Computed values

Formula; Space group; System; Method; Remark; Result; lab value
Pb2NaRbF6; P4/mmm; -; SevenNet-l3i5 (machine-learned potential); doubtful: it relaxed to a cell whose proportions differ from the given one's by over 8%; formation energy -2.4 eV/atom; -
bismuth; Fm-3m; -; PBE+rVV10L; -; volume per atom 31 Å^3/atom; Bi (R-3m): volume 35.38 Å³/atom (diffraction)
chromium diselenide; -; 2D sheet, +4% in-plane uniaxial strain perpendicular to the shortest lattice vector; LDA (VWN); -; "D(E) averaged from about 0.2 eV below to about 0.2 eV above E_F 0.869 states/eV per atom; spin polarisation in the vicinity of the Fermi level 87.92 %; maximum spin magnetic moment on a single atom 2.326 μ_B"; -
NbTa2TiC4; Cm; (010) in-plane biaxial strain of +1.5%; DFT (PBEsol); -; "D(E) averaged from about 0.2 eV below to about 0.2 eV above E_F 0.320 states/eV per atom; strain energy per atom 9.550 meV per atom; direction-averaged in-plane stress σ_ip (positive for tension) 9.682 GPa"; -
BiAlO3; P4mm; on the lattice of BiFeO3; rev-vdW-DF2; -; "mean nearest-neighbour distance 1.965 angstrom; average nearest-neighbor distance at the 5-coordinate Al site 1.915 angstrom"; -
RuCaSrO4; I4mm; -; DFT (PBEsol); -; theoretical electronic band gap 0.0 eV; -
GeSi2; Cm; -; PET-MAD-S 1.6 (machine-learned potential); -; volume per atom 21 Å^3/atom; -
wurtzite germanium carbide; P6_3mc; -; DFT (PBE); -; volume per atom 12 Å^3/atom; -
SnNi2Sc2S; R3m; -; DFT (PBEsol); -; formation energy -0.8 eV/atom; -
CdPb3S4; R-3m; (0001) in-plane biaxial strain of +1%; DFT-LDA; -; average electron effective mass 0.15 m_0; -
VWO4; Cmmm; (001) in-plane biaxial strain of -2%; DFT-LDA; -; "longest V bond length in the first coordination shell 1.908 angstrom; lattice strain Δd/d_0 of the (001) planes 1.905 %"; -
Ge5SiN8; Pm; +2% uniaxial strain along [001]; DFT (PBE); -; "strain energy per atom 3.354 meV per atom; σ (uniaxial, tension positive) 4.488 GPa"; -
cubic magnesium germanide; -; -; PBE+D3(BJ); -; volume per atom 21 Å^3/atom; -
Ta2LiNaO6; R3; +3% [1-100] uniaxial strain, lateral dimensions fixed; DFT (PBEsol); -; "strain energy per atom 6.136 meV per atom; σ (uniaxial, tension positive) 5.935 GPa"; -
In2SeS; P-6m2; (0001) in-plane biaxial strain of -2%; rev-vdW-DF2; -; average electron effective mass 0.11 m_0; -
Zn4Pb7BaS12; Pm; -; DFT (PBEsol); -; average electron effective mass 0.31 m_0; -
ZnNiZr6; Pm-3; -; rSCAN; -; D(E) averaged from about 0.2 eV below to about 0.2 eV above E_F 1.201 states/eV per atom; -
MoGeO4; I-4m2; at 6 GPa; DFT (PBEsol); -; volume per atom 11 Å^3/atom; -
TaGaC2; P6_3mc; -; RPBE; -; m_h* (harmonic average over directions) 3.482 m_0; -
LiSb3O8; P2_1/c; -; DFT (PBEsol); -; volume per atom 11 Å^3/atom; volume 11.20 Å³/atom (diffraction)
CoPtFe2; Pmm2; -; DFT-LDA; -; "D(E) averaged from about 0.4 eV below to about 0.4 eV above E_F 1.127 states/eV per atom; spin polarisation in the vicinity of the Fermi level -27.95 %; maximum spin magnetic moment on a single atom 2.676 μ_B"; -
Ni3PdSi8; Cmmm; -; MACE-MPA-0 (machine-learned potential); -; volume per atom 14 Å^3/atom; -
Zn2HgCdS4; Cm; -; PBE0@PBE; -; theoretical electronic band gap 2.5 eV; -
SnGe5Si10; P1; [010] axis strained uniaxially by -2.4%; GFN1-xTB (tight binding); -; volume per atom 23 Å^3/atom; -
WGeSi; Cm; -; PET-OMat-S (machine-learned potential); -; volume per atom 15 Å^3/atom; -
Pt; Fm-3m; -; r2SCAN meta-GGA; -; "cell parameter a 3.943 angstrom; density 21.13 g/cm3; mean nearest-neighbour distance 2.788 angstrom; minimum first-shell coordination distance d_min of Pt 2.788 angstrom; longest Pt bond length in the first coordination shell 2.788 angstrom"; a = 3.914 Å (fcc), density 21450 kg/m³ (cubic, 293 K)
double perovskite barium magnesium tungstate; -; [001] axis strained uniaxially by -3%; MACE-MPA-0 (machine-learned potential); without LO-TO splitting; ω_max(Γ) 789 cm-1; unstrained Ba2MgWO6 (Fm-3m): highest zone-centre phonon 813 cm⁻¹ (powder, Raman)
Pb4NiCr3; P-3m1; -; DFT (PBEsol); -; volume per atom 21 Å^3/atom; -
Ni2PdFe2Mn; Cm; (001) in-plane biaxial strain of +1.2%; DFT (PBEsol); -; volume per atom 12 Å^3/atom; -
Pb7GeO8; Cm; at the lattice parameters of Sn7GeO8; DFT-LDA; -; m_h* (harmonic average over directions) 2.716 m_0; -
SnSi4C5; I-4m2; (100) in-plane biaxial strain of +0.75%; DFT-LDA; -; average electron effective mass 0.30 m_0; -
V3Se4; C2/m; -; DFT-LDA; -; net spin moment 0.3 μB per atom; -